Simulation summary

As measured, HfN (Fm-3m) has a volume of 11.53 Å³/atom (diffraction). When rock-salt hafnium mononitride is calculated with GGA-PBEsol, the volume is 11 Å³ per atom. When HfNbC2 in P4/mmm is calculated with rev-vdW-DF2, the density of states within about 0.4 eV of the Fermi level is 0.279 states/eV per atom. We ran GGA-PBE on MgBe₃O₄ in P3m1 and found that its volume is 8 Å³ per atom. When Al-site Ga (Ga_Al) in B2 nickel monoaluminide (12.5% Ga) is calculated with r²SCAN, the density of states within about 0.4 eV of the Fermi level is 0.440 states/eV per atom. We ran DFT-LDA on Lu4P2S3 in P-6m2 and found that its calculated gap between filled and empty levels is 0.024 eV. When Ge-site Ga (Ga_Ge) in GeSi₅ in C2/m (1 in 6) is calculated with DFT-LDA, the calculated widest gap near the Fermi level is 0.247 eV and the calculated gap between filled and empty levels is 0.000 eV. We ran RPBE on a (0 1 0)-oriented surface of CoFe in Cmmm (8.1 Å film) (remark: doubtful: it includes the strain energy of another functional's geometry) and found that its surface energy is 2.3 J/m². In the lab, Te (P3121) shows an ionisation energy of 4.9 eV (photoemission threshold). We ran HSE on the (0001) surface of trigonal Te in P3121 (6.0 Å film) and found that its ionization potential is 5.6 eV. We ran GGA-PBE on alpha-tungsten and found that its density of states within about 0.4 eV of the Fermi level is 0.482 states/eV per atom. We ran GGA-PBEsol on a neutral vacant Al site (Va_Al) in Cu₂AlGaO₄ in P-3m1 (32-atom cell) and found that its net spin moment of the cell is 3 μB and its largest spin moment on one atom is 0.236 μB. As measured, SiO2 (amorphous) has an electron affinity of 0.9 eV (298 K). When a (1 0 0)-oriented surface of alpha-cristobalite silicon dioxide in P4₁2₁2 (10.2 Å film) is calculated with HSE, the electron affinity is 4.5 eV. We ran DFT-LDA on InGaSe₂ in P3m1 (remark: doubtful: the gap is so narrow that the bands may be crossed or inverted) and found that its calculated band gap is 0.1 eV. When Si-site P (P_Si) (site 4 of 13) in Ge₃Si₁₃ in P1 (1 in 26) is calculated with GGA-PBEsol, the calculated widest gap near the Fermi level is 0.231 eV and the calculated gap between filled and empty levels is 0.000 eV. We ran r²SCAN on SnGeO4 in I41/a and found that its calculated smallest direct gap is 2.009 eV. Experiment gives SrGaSiH (P3m1) a = 4.188, c = 5.003 Å (diffraction). When SrGaSiH in P3m1 is calculated with r²SCAN, the lattice constant a is 4.165 Å, the lattice constant c is 4.985 Å, the density is 4.133 g/cm³, the mean distance to the nearest neighbour is 2.099 Å and the mean distance from Ga to its nearest neighbour is 1.741 Å. When a (0 0 1)-oriented surface of Ir₂SbAsS₂ in P2₁ (17.7 Å film) is calculated with GGA-PBE, the electron affinity is 4.5 eV. We ran GGA-PBE on ZrNbCN in P4/mmm and found that its density of states within about 0.2 eV of the Fermi level is 0.371 states/eV per atom and its mean Fermi velocity is 7.776 10⁵ m/s. We ran GGA-PBE on a (001) film of HfVGe (about 7 Å thick (on the ordered crystal's own axes), with As for the outermost Ge) and found that its work function is 2.9 eV. When a neutral vacant Si site (Va_Si) (site 3 of 6) in SiGe in P3m1 (36-atom cell) is calculated with GGA-PBEsol, the mean outward shift of the defect site's first shell of neighbours is -0.561 Å and the largest shift of a host atom is 1.931 Å. We ran PET-OMat-S (machine-learned potential) on a (0 1 0)-oriented surface of TaNb₂CN₂ in Imm2 (8.8 Å film) and found that its surface energy is 1.1 J/m². We ran optB88-vdW on a (11-20) film of NbSiC2 (about 8 Å thick, with W for the outermost Nb) and found that its density of states at the Fermi level is 0.364 states/eV per atom. When a 2D sheet of MgSn₂O₃ in C2/m (2 layers) is calculated with r2SCAN+rVV10, the electron affinity is 3.2 eV. When TaNb₃ in Fm-3m is calculated with GGA-PBEsol, the density of states within about 0.2 eV of the Fermi level is 1.503 states/eV per atom and the mean Fermi velocity is 5.242 10⁵ m/s. When a neutral vacant Se site (Va_Se) (next to 3 Nb) in FeNbSe₄ in P-6m2 (24-atom cell) is calculated with PBE+D3(BJ), the mean outward shift of the defect site's first shell of neighbours is 0.145 Å and the largest shift of a host atom is 0.259 Å.